Calculated properties

Task: estimate the PW91 result for In (Im-3m).
Answer: isotropic Poisson ratio (VRH) 0.463
In experiments on In (I4/mmm), the Poisson's ratio is 0.45 (cast).

Task: estimate the PBE result for antifluorite Mg2Ge (Fm-3m).
Answer: isotropic Poisson ratio (VRH) 0.173, isotropic aggregate VP 5.907 km/s, transverse elastic wave velocity in the polycrystal 3.715 km/s and Debye temperature ΘD from the average sound velocity 433.9 K
In experiments on it, the Debye temperature is 363 K (300 K).

Task: estimate the vdW-DF2 result for cubic PbCsCl3 (Pm-3m, no. 221).
Answer: isotropic Poisson ratio (VRH) 0.321, isotropic aggregate VP 3.246 km/s, transverse elastic wave velocity in the polycrystal 1.667 km/s and Debye temperature ΘD from the average sound velocity 163.6 K
Experimentally, PbCsCl3 (Pm-3m) has a Poisson's ratio of 0.373 (cubic perovskite, 323 K, Hill average of single-crystal constants, pulse ultrasonic elastic constants), a longitudinal speed of sound of 2.594 km/s (cubic perovskite, single crystal, 323 K, isotropic Hill average from single-crystal elastic constants, ultrasonic pulse), a transverse speed of sound of 1.166 km/s (cubic perovskite, 323 K, isotropic Hill average from single-crystal constants, pulse ultrasonic elastic constants) and a Debye temperature of 119 K (cubic perovskite, single crystal, 323 K, from elastic constants, isotropic Hill average from single-crystal elastic constants, ultrasonic pulse).

Task: estimate the LDA result for Ge.
Answer: isotropic Poisson ratio (VRH) 0.198, hardness (Vickers, empirical estimate) 8.312 GPa, isotropic aggregate VP 5.146 km/s, transverse elastic wave velocity in the polycrystal 3.158 km/s and Debye temperature ΘD from the average sound velocity 371.2 K
As measured, it has a Poisson's ratio of 0.278 (cubic), a microindentation hardness of 800 kgf/mm², or 7.85 GPa (single crystal), a longitudinal speed of sound of 5.41 km/s, a transverse speed of sound of 3.207 km/s (cubic, 0 K) and a Debye temperature of 370 K (diamond structure, approximate value).

Q: What does PBEsol give for zinc-blende BeSe (F-43m, no. 216)?
A: The isotropic Poisson ratio (VRH) is 0.225, the isotropic aggregate VP is 5.916 km/s, the transverse elastic wave velocity in the polycrystal is 3.526 km/s and the Debye temperature ΘD from the average sound velocity is 452.6 K.

Task: estimate the PBE+D3(BJ) result for NaCl-type LiI.
Answer: isotropic Poisson ratio (VRH) 0.223, isotropic aggregate VP 3.293 km/s, transverse elastic wave velocity in the polycrystal 1.967 km/s and Debye temperature ΘD from the average sound velocity 221.0 K
In experiments on it, the Poisson's ratio is 0.262 (NaCl structure, polycrystal, 298 K, Voigt-Reuss-Hill average of single-crystal constants, from single-crystal elastic constants), the longitudinal speed of sound is 2.844 km/s (NaCl structure, polycrystal, derived from elastic constants and density, VRH average), the transverse speed of sound is 1.608 km/s (isotropic speed) and the Debye temperature is 179.8 K (rock salt, single crystal, 295 K, from elastic constants, from Hill average velocities, ultrasonic pulse).

Q: What does PBEsol give for NbLaO3 (Pm-3m, no. 221)?
A: The isotropic Poisson ratio (VRH) is 0.404.

Q: What does PBE give for beta-GaN?
A: The isotropic Poisson ratio (VRH) is 0.248, the hardness (Vickers, empirical estimate) is 15.59 GPa, the isotropic aggregate VP is 7.225 km/s, the transverse elastic wave velocity in the polycrystal is 4.181 km/s and the Debye temperature ΘD from the average sound velocity is 607.5 K.
Experimentally, it has a Knoop hardness of 1830 kgf/mm² (zincblende). Experimentally, GaN (P63mc) has a Poisson's ratio of 0.183 (298 K), a longitudinal speed of sound of 7.799 km/s (single crystal, average of measured single-crystal elastic constants) and a transverse speed of sound of 4.44 km/s (from the single-crystal elastic constants). Experimentally, GaN (wurtzite, P63mc) has a Debye temperature of 600 K.

Q: What does PBEsol give for Tl3Na (Pm-3m, no. 221)?
A: The isotropic Poisson ratio (VRH) is 0.366, the isotropic aggregate VP is 2.078 km/s, the transverse elastic wave velocity in the polycrystal is 0.955 km/s and the Debye temperature ΘD from the average sound velocity is 106.7 K.

Q: What does r2SCAN give for Pd7Li (Fm-3m, no. 225)?
A: The isotropic Poisson ratio (VRH) is 0.365, the isotropic aggregate VP is 4.612 km/s, the transverse elastic wave velocity in the polycrystal is 2.127 km/s and the Debye temperature ΘD from the average sound velocity is 291.2 K.

Q: What does WC give for MgRbF3 (Pm-3m, no. 221) (on the lattice of KMgF3)?
A: The isotropic Poisson ratio (VRH) is 0.249, the isotropic aggregate VP is 6.059 km/s, the transverse elastic wave velocity in the polycrystal is 3.502 km/s and the Debye temperature ΘD from the average sound velocity is 495.0 K.

Task: estimate the PBEsol result for rock-salt InN (Fm-3m) (on the lattice of ScN).
Answer: isotropic Poisson ratio (VRH) 0.292, isotropic aggregate VP 7.186 km/s, transverse elastic wave velocity in the polycrystal 3.894 km/s and Debye temperature ΘD from the average sound velocity 578.5 K
In the lab, unstrained InN (P63mc) shows a Debye temperature of 660 K (298 K).

Q: What does PBEsol give for HgCd3S4 (P-43m, no. 215) (on the lattice of Cd3HgSe4)?
A: The isotropic Poisson ratio (VRH) is 0.247, the isotropic aggregate VP is 3.436 km/s, the transverse elastic wave velocity in the polycrystal is 1.992 km/s and the Debye temperature ΘD from the average sound velocity is 216.1 K.

Q: What does PBEsol give for L12 Pt3Ti (Pm-3m, no. 221)?
A: The isotropic Poisson ratio (VRH) is 0.298, the isotropic aggregate VP is 4.948 km/s, the transverse elastic wave velocity in the polycrystal is 2.655 km/s and the Debye temperature ΘD from the average sound velocity is 359.4 K.

Q: What does BLYP give for BaTaO3 (Pm-3m)?
A: The isotropic Poisson ratio (VRH) is 0.276, the isotropic aggregate VP is 5.803 km/s, the transverse elastic wave velocity in the polycrystal is 3.227 km/s and the Debye temperature ΘD from the average sound velocity is 438.8 K.

Task: estimate the RPBE result for rock-salt YBi (Fm-3m).
Answer: isotropic Poisson ratio (VRH) 0.262, isotropic aggregate VP 3.424 km/s, transverse elastic wave velocity in the polycrystal 1.944 km/s and Debye temperature ΘD from the average sound velocity 201.6 K